Calculated properties

* rock-salt ScN, uniaxially strained by -0.8% along [110]: DFT (PBE) volume 11.5 Å³/atom [measured: unstrained ScN (Fm-3m): volume 11.39 Å³/atom (diffraction)]
* Zr2N2S in P63/mmc, +2.25% shear strain between [1-100] and [11-20]: r2SCAN meta-GGA (remark: without LO-TO splitting) highest zone-center phonon 647 cm-1